With HSE06@PBE, we obtain for the (001) rutile O2Sn surface [P42/mnm, tetragonal] (slab thickness = 4.8 Å) a calculated smallest direct gap of 2.285 eV. Measurements on bulk O2Sn (rutile, P42/mnm) find a band gap of 3.7 eV.

Calculations on a sheet of MoS2Se2W [Cm, monoclinic] (3L) with PBE+D3(BJ) yield a calculated smallest direct gap of 1.386 eV. When MoS2Se2W (alloy, P63/mmc) is measured, the optical gap is 1.74 eV (nanostructure, UV-Vis absorbance).

Calculations on the (010) AlAsGa2Sb2 surface [Imm2, orthorhombic] (slab thickness = 8.6 Å) with PBE+D3(BJ) yield a calculated smallest direct gap of 0.814 eV.

With PBEsol, we obtain for AlAs2Ga [R3m, rhombohedral] a calculated smallest direct gap of 0.925 eV.

With WC, we obtain for the (11-20) Al2AsP surface [R3m, rhombohedral] (slab thickness = 9.9 Å) a calculated smallest direct gap of 1.173 eV.

Calculations on the (110) surface of vacancy-ordered double perovskite Cs2SnCl6 [Fm-3m] (7.3 Å film) with PBEsol yield a calculated smallest direct gap of 2.920 eV. Measurements on bulk Cs2SnCl6 (vacancy-ordered double perovskite, Fm-3m) find a band gap of 3.9 eV.

With PBE0@PBE, we obtain for the (10-10) w-AlN surface (slab thickness = 8.1 Å) a calculated smallest direct gap of 4.539 eV. Experimentally, bulk AlN (wurtzite, P63mc) has a band gap of 6.2 eV (300 K, direct).

With PBEsol, we obtain for the (100) AlPS4 surface [I-4, tetragonal] (slab thickness = 11.1 Å) a calculated smallest direct gap of 2.011 eV.